Simulation summary

According to GGA-PBEsol, NbTaC (space group P3m1) (remark: doubtful: it includes the strain energy of another functional's geometry) has an E_form of -0.6 eV per atom.
At the revPBE level, TaSi2CGe2 (space group P3m1) shows an E_form of 0.3 eV per atom.
According to GGA-PBE, a 2D sheet of Zr2Te3Se has an E_form of -1.0 eV per atom.
According to optB88-vdW, B2 AgMg has an E_form of -0.3 eV per atom. Experimentally, AgMg (Pm-3m) has a formation enthalpy of -36.9 kJ/mol (at 273 K, by solution calorimetry).